Computed values

According to PBEsol, Rh2Lu Laves phase has a volume of 16.7 Å³/atom. Experimentally, it has a volume of 16.99 Å³/atom (diffraction).
According to PBEsol, Ir3Sn2S2 in R-3m has a volume of 17.8 Å³/atom.
At the LDA level, Ag2SrGe2 in I4/mmm shows a volume of 20.1 Å³/atom. In experiments on it, the volume is 21.49 Å³/atom (diffraction).
According to LDA, antifluorite Rb2Te in Fm-3m (-2% uniaxial strain along [001]) has a volume of 46.5 Å³/atom.
At the PET-MAD-S 1.6 (machine-learned potential) level, Mo2RhPt in P4mm shows a volume of 15.0 Å³/atom.
According to PBE+rVV10L, D022 Al3Nb has a volume of 15.9 Å³/atom.
At the PBE+D3 level, rock-salt CaSe in Fm-3m (+1.2% biaxial strain in the (001) plane) shows a volume of 26.4 Å³/atom.
According to non-SCC DFTB (tight binding), C in Fd-3m (at 15 GPa) has a volume of 5.5 Å³/atom. As measured, C (Fd-3m) at ambient pressure has a volume of 5.67 Å³/atom (313 K, diffraction).
According to LDA, Al in I4/mmm has a volume of 15.7 Å³/atom. Experiment gives Al (Fm-3m) a volume of 16.41 Å³/atom (diffraction).
According to PBEsol, rock-salt RbH has a volume of 26.0 Å³/atom. Experiment gives RbH (Fm-3m) a volume of 27.50 Å³/atom (diffraction).
At the PET-OMAD-S (machine-learned potential) level, half-Heusler RuTaSb shows a volume of 19.1 Å³/atom.
According to PBEsol, fcc Pt has a volume of 15.0 Å³/atom. Experimentally, it has a volume of 15.08 Å³/atom (diffraction).